First-principles data

At the DFT (PBEsol) level, an In atom occupying an Al lattice site (In_Al) in A15 V3Al (x_In = 12.5%) shows a density of electronic states g(E) within roughly 0.4 eV on either side of the Fermi level of 1.440 states/eV per atom.
According to SCAN+rVV10, a neutral As antisite on the Te site (AsTe) (site 2 of 2) in Sc6GeAs2Te3 (P-1) (36-atom host supercell, chemical potentials taken from the elemental phases) (remark: doubtful: it includes the strain energy of another functional's geometry) has a formation energy of -0.14 eV.
According to DFT-LDA, the (101) face of BaZnSe2 (P4_2/m) (8.5 Å thick film) has an ionization energy of 5.27 eV.
At the AM05 level, In8Ge2Sb4SeS (Amm2) shows a computed E_g of 0.00 eV.
At the r2SCAN meta-GGA level, a Cl atom occupying an O lattice site (ClO) in LuAlB2O6 (R-3) (sublattice concentration 1/24) shows a substitution energy E_sub of 6.86 eV.
At the DFT (PBEsol) level, a film, in (010) orientation, of Hf2S3 (≈11 Å thick, S → Te substitution at the outermost S sites) shows a WF of 4.13 eV.
At the r²SCAN+rVV10 level, a neutral H interstitial defect (H_i) in Ba2HgAsBi (Cc) (30-atom host supercell, chemical potentials taken from the elemental phases) shows a formation energy of 0.68 eV.
At the HSEsol level, Cr8Ru (I4/mmm) shows a density of electronic states g(E) within roughly 0.4 eV on either side of the Fermi level of 0.576 states/eV per atom.
According to HISS, Pb5Se2Te3 (I4/mmm) has a computed minimum direct band gap of 0.962 eV.
According to SevenNet-l3i5 (machine-learned potential), CsGaCl3 (P-1) has a formation enthalpy of -1.56 eV per atom.
At the r2SCAN meta-GGA level, the (100) face of Rh2O3(II)-type ferric oxide (10.3 Å thick film) shows a net magnetic moment μ of 1.93 Bohr magnetons per atom.
At the r²SCAN+rVV10 level, tin sesquisulfide (C2/m) shows an atomic volume of 23.0 Å³/atom. As measured, Sn2S3 (Pnma) has a volume of 23.34 Å³/atom (diffraction).
According to HISS, the (100) face of Cd3SnSe4 (I-42m) (15.6 Å thick film) has a conduction band minimum below the vacuum level of 4.93 eV.
At the HSE06 hybrid DFT level, sphalerite (zinc sulfide) shows a computed largest E_g near the Fermi energy of 3.451 eV and a computed E_LUMO − E_HOMO of 3.451 eV. In experiments on ZnS (F-43m), the band gap is 3.68 eV (zincblende, 300 K).
According to OFR2, a Pd atom occupying a Ru lattice site (PdRu) (site 3 of 3) in Ca2Ru3CoB4 (P-4m2) (sublattice concentration 1/12) has a density of electronic states g(E) within roughly 0.4 eV on either side of the Fermi level of 0.413 states/eV per atom.
At the r2SCAN meta-GGA level, the (001) face of AgSn2Bi (Cmcm) (8.5 Å thick film) shows a WF of 4.34 eV.
At the r2SCAN meta-GGA level, the (11-20) face of BaNiGa2 (R-3m) (10.4 Å thick film) shows a WF of 2.96 eV.
According to DFT (PBEsol), a Zn atom occupying an Al lattice site (ZnAl) in Pd2Al (Pnma) (sublattice concentration 1/8) has a density of electronic states g(E) within roughly 0.4 eV on either side of the Fermi level of 0.356 states/eV per atom.
According to rev-vdW-DF2, the (010) surface of LaIrIn2 (Cmcm) (5.1 Å film) has a computed E_g of 0.00 eV.
According to DFT (PBEsol), the (110) face of ZrPd4Zn5 (P4/mmm) (8.7 Å thick film) has a density of electronic states g(E) within roughly 0.2 eV on either side of the Fermi level of 0.513 states/eV per atom.
According to r²SCAN+rVV10, BiGaO3 (P21/c) has a formation enthalpy of -1.69 eV per atom.
According to optB88-vdW, a neutral Sn-site vacancy (VSn) (4-fold site) in Ba2Zn4AlSn3 (P-4m2) (30-atom host supercell) has a density of electronic states g(E) within roughly 0.4 eV on either side of the Fermi level of 0.335 states/eV per atom.
According to r2SCAN meta-GGA, inverse spinel nickel aluminate (Imma) has a unit cell dimension a of 5.615 angstrom, a unit-cell edge length b of 5.728 angstrom and a lattice parameter c of 8.056 angstrom.
At the HSE06 hybrid DFT level, AuInBi (P3m1) shows a computed E_g of 0.00 eV.